r2SCANh gives BeTiN2 [Pna21] a calculated band gap Eg of 3.43 eV.

r2SCAN gives V5S8(110) surface [C2/m, No. 12] an E_vac − E_VBM of 5.52 eV.

r2SCAN gives Co4Ni5Ga [Cmmm] a net spin moment of 1.00 μ_B/atom.

r2SCAN predicts that pyrite-type GeN2 [Pa-3] has a net spin moment of 0.00 μ_B/atom.

r2SCAN+rVV10 predicts that MoHg8P15 [Cm, No. 8] has a net spin moment of 0.00 μ_B/atom.

revTPSS gives a hydrogen interstitial defect (H_{i}) in hexagonal TiB2 (remark: in a cell of 18 atoms) a H–host binding energy for a single guest atom of -1.61 eV and an effective volume of one added hydrogen atom of 2.0 Å^3.

r2SCAN predicts that PrNi9In2 [P4/mbm, No. 127] has a density of 9.09 g/cc, a formation energy ΔEcp relative to the most competing phases of -7 meV per atom and a DOS at EF of 0.78 per eV per atom.

r2SCAN predicts that CsSr2GdSn12O16 [P3] has a formation energy from the elements of -1.77 eV/atom.

r2SCAN gives a neutral O vacancy in Sr3WO6 [R-3] a change in total cell magnetization due to one vacancy of 0.00 Bohr magnetons.

r2SCAN0 gives MgTaNbO6 [Cm, No. 8] a calculated band gap Eg of 5.25 eV.

r2SCAN+rVV10 predicts that (COS)(CO2)7 [R3, No. 146] has a bulk modulus B0 of 10 GPa.

HSE06 predicts that Sb2O3 [P-3m1] has a calculated Eg^dir of 3.82 eV and a calculated band gap with SOC of 3.64 eV. In experiments on Sb2O3 (Fd-3m), the optical gap is 4.0 eV (roughly, for indirect transitions, at an unstated temperature, by optical measurements). In experiments on Sb2O3 (orthorhombic, Pccn), the optical gap is 3.3 eV.

r2SCAN+rVV10 predicts that PtAg2(101) surface [Immm, No. 71] has an E_vac − EF of 4.89 eV.

r2SCAN predicts that LaBi3O6 [Ia-3, No. 206] has a formation energy from the elements of -1.82 eV/atom.

r2SCAN gives KSnP(10-10) surface [P63mc, No. 186] a γ_surf of 0.58 J/m^2.

r2SCAN gives LiGdH2O [Pnma, No. 62] a bulk modulus B0 of 86 GPa.

r2SCAN gives YSc2Ge6SbTe12(110) surface [C2/m, No. 12] an E_vac − E_VBM of 4.94 eV.

r2SCAN predicts that the (210) surface of Ba2Ag2O5 [P42/m] has a γ_surf of 0.64 J/m^2.

HSE06 gives zinc-blende GaSb a formation energy from the elements of -0.25 eV/atom. Experimentally, GaSb (F-43m) has a formation enthalpy of -41.9 kJ/mol.

r2SCAN+rVV10 predicts that Ca3MgTeSe3 [P4/mmm, No. 123] has a density of 4.07 g/cc, a formation energy ΔEcp relative to the most competing phases of 40 meV per atom and a cohesion energy of 4.36 eV/atom.

HSE06 gives Cs6Ag3Ta2SbTe12 [Fddd, No. 70] a calculated band gap Eg of 0.67 eV.

r2SCAN gives KNiIn4 [Cmcm, No. 63] a formation energy from the elements of -0.15 eV/atom.

r2SCAN+rVV10 predicts that K2Sr3Ti4O11F2 [I4/mmm, No. 139] has a formation energy from the elements of -3.41 eV/atom.

r2SCAN gives CdTi2O5 [Cmcm, No. 63] a calculated band gap Eg of 3.04 eV.

G0W0 with spin-orbit coupling gives TlBi11O6F24 [P1, No. 1] a calculated band gap Eg of 4.74 eV.

r2SCAN gives KBa2Pd2 [P63/mmc, No. 194] (no spin) an average volume per atom of 34.9 Å³ per atom.

r2SCAN predicts that Bi2(SeO4)3 [R-3, No. 148] has a calculated band gap Eg of 3.87 eV.

r2SCAN+U (on a learned potential's structures, which DFT didn't relax again where its forces were small, with any size correction from that potential's own relaxations) predicts that alpha-Fe2O3 (ion: H, by: interstitial, directions: 3) has a migration energy Em for 3D diffusion of H_i of 0.68 eV.

r2SCAN+rVV10 gives GdSc22TiTe12S24 [Pm] a density of 3.88 g/cc, a formation energy ΔEcp relative to the most competing phases of 39 meV per atom and a cohesion energy of 5.33 eV/atom.

r2SCAN predicts that Sc3ZrP4(201) surface [Cmmm, No. 65] has a γ_surf of 0.83 J/m^2.

r2SCAN+rVV10 predicts that KZr16Ge16Sb8Te8 [Cmmm, No. 65] (no spin) has a formation energy from the elements of -0.81 eV/atom.

r2SCAN+U+rVV10 gives ZnV2O6 [C2/c] a formation energy from the elements of -2.17 eV/atom.